* PtVO4 [I41md]: r²SCAN+U volume per atom 10.4 Å3/atom
* AlTbGe$_{2}$O$_{7}$ [P2$_{1}$/c]: r²SCAN+rVV10 volume per atom 11.6 Å3/atom
* AlGaCdTe$_{4}$ [I$\bar{4}$]: HSE06+D3 volume per atom 30.6 Å3/atom
* MgLi$_{4}$ [R$\bar{3}$m]: r2SCAN volume per atom 21.1 Å3/atom
* Ti$_{3}$MgN [Pm$\bar{3}$m], spin-unpolarized: r2SCAN volume per atom 14.6 Å3/atom
* SbSiTe3 [R-3]: HSE06 volume per atom 34.9 Å3/atom
* defect chalcopyrite cadmium gallium telluride [I$\bar{4}$]: HSE06 volume per atom 32.9 Å3/atom; vs measured: volume = 31.32 Å³/atom (diffraction)
* InRhLa [P$\bar{6}$2m]: r²SCANh volume per atom 23.1 Å3/atom
* C$_{6}$H$_{8}$N$_{4}$S [P2$_{1}$/c]: r²SCAN+rVV10 volume per atom 9.8 Å3/atom
* Ca3SeO6 [R-3]: r2SCAN volume per atom 12.2 Å3/atom
* GaBa$_{5}$I$_{4}$ [I4/m]: r²SCAN+rVV10 volume per atom 42.8 Å3/atom
* Cd$_{2}$PtSr [Cmcm]: r²SCAN+rVV10 volume per atom 23.5 Å3/atom
* Ag$_{3}$SbSe$_{4}$ [I$\bar{4}$2m]: HSE06+D3 volume per atom 26.4 Å3/atom
* CsV$_{3}$O$_{8}$ (cesium trivanadate) [P2$_{1}$/m]: r2SCAN volume per atom 14.7 Å3/atom
* Th$_{5}$C$_{4}$ [R$\bar{3}$m]: r2SCAN volume per atom 21.5 Å3/atom
* Cu$_{3}$SrSb$_{2}$ [C2/m]: r2SCAN volume per atom 21.1 Å3/atom